Simulation summary

formula; symmetry; case; theory; result; measured
orthorhombic PtCaSr; No. 62; -; PBEsol; formation energy from the elements -0.7 eV per atom; -
paracelsian (barium aluminosilicate); -; -; r2SCAN; volume per atom 14 A^3/atom; volume 14.35 Å³/atom (diffraction)
orthorhombic CuRbO2; No. 63; gap: HSE06; the Bethe-Salpeter equation (on r2SCAN's bands); "S_1 exciton binding energy (BSE) 2.225 eV; E(first bright exciton) − E(S_1) 1418 meV; energy difference ΔE between the first non-dark singlet state and the lowest singlet state 680 meV; total oscillator strength of the first bright excitonic transition 8.28 per nm³; oscillator strength f of the lowest-energy bright exciton, maximized over light polarization 24.8 per nm³; ΔE_ST 614.1 meV"; -
orthorhombic CsSbI4; No. 63; -; r2SCAN; volume per atom 50 A^3/atom; -